zincblende indium monobismuthide, +3% biaxial strain parallel to (110) by DFT-LDA → atomic volume 38.0 Å^3/atom [observed: unstrained InBi (P4/nmm): volume = 29.88 Å³/atom (diffraction)]
rhombohedral BaFe2HfO6 (R32, no. 155) by DFT (PBEsol) → atomic volume 11.1 Å^3/atom
trigonal TaWN2 (P3m1, no. 156), [0001] axis strained uniaxially by +2% by DFT (PBE) → atomic volume 12.6 Å^3/atom
orthorhombic PbGeH8 (Amm2, no. 38) by DFT (PBEsol) → atomic volume 9.7 Å^3/atom
tetragonal TbCo2P2 (P4/nmm, no. 129) by DFT (PBE) → atomic volume 13.9 Å^3/atom
alpha-cristobalite SiO2 (P41212) by r2SCAN meta-GGA → atomic volume 14.3 Å^3/atom [observed: volume = 14.36 Å³/atom (301 K, diffraction)]
trigonal WMo2 (P-3m1, no. 164), -1% biaxial strain parallel to (0001) by DFT-LDA → atomic volume 15.0 Å^3/atom
trigonal ordered Si0.5Ge0.5 (P3m1, no. 156) by PET-MAD-S 1.6 (machine-learned potential) → atomic volume 21.4 Å^3/atom
cubic Sn2AlBiO6 (Fm-3m, no. 225) by DFT (PBEsol) → atomic volume 12.5 Å^3/atom
β-elemental tin (I4_1/amd, no. 141) by DFT (PBE) → atomic volume 29.2 Å^3/atom [observed: volume = 27.05 Å³/atom (diffraction)]
orthorhombic ordered Hf0.25Zr0.75O2 (C222, no. 21) by DFT (PBE) → atomic volume 14.5 Å^3/atom
hexagonal AuInO2 (P6_3/mmc, no. 194) by DFT (PBEsol) → atomic volume 14.7 Å^3/atom
rhombohedral ordered Sn0.5Ge0.5O (R-3m, no. 166) by DFT (PBE) → atomic volume 15.1 Å^3/atom
CdO (F-43m) by PBE+D3(BJ) → atomic volume 16.7 Å^3/atom [observed: CdO (Fm-3m): volume = 12.95 Å³/atom (diffraction)]
Sc2InN3 (C2/m), +0.8% biaxial strain in the (001) plane by PET-MAD-S 1.6 (machine-learned potential) → atomic volume 11.9 Å^3/atom
hexagonal ordered W0.5Mo0.5Te2 (P-6m2, no. 187), +0.5% biaxial strain parallel to (0001) by rev-vdW-DF2 → atomic volume 25.6 Å^3/atom
tetragonal LiAuRe2O8 (I-4, no. 82) by r2SCAN meta-GGA → atomic volume 13.4 Å^3/atom
monoclinic Ag4Cu5Sn2Sb (Cm, no. 8), -4.5% biaxial strain parallel to (001) by PET-MAD-S 1.6 (machine-learned potential) → atomic volume 16.1 Å^3/atom
NbCo2Ni (Pmm2) by DFT (PBE) → atomic volume 12.5 Å^3/atom
Li2BiSbS6 (R-3) by PET-OMat-S (machine-learned potential) → atomic volume 22.6 Å^3/atom
orthorhombic B5N3As2 (Imm2, no. 44) by r2SCAN meta-GGA → atomic volume 8.7 Å^3/atom
orthorhombic DyMnC4 (Pbam, no. 55) by DFT (PBE) → atomic volume 9.2 Å^3/atom
cubic strontium titanium oxide (Pm-3m, no. 221) by rSCAN → atomic volume 11.9 Å^3/atom [observed: volume = 11.85 Å³/atom (diffraction)]
paraelectric lithium metaniobate (R-3c, no. 167) by MACE-MPA-0 (machine-learned potential) → atomic volume 11.2 Å^3/atom [observed: volume = 10.29 Å³/atom (diffraction)]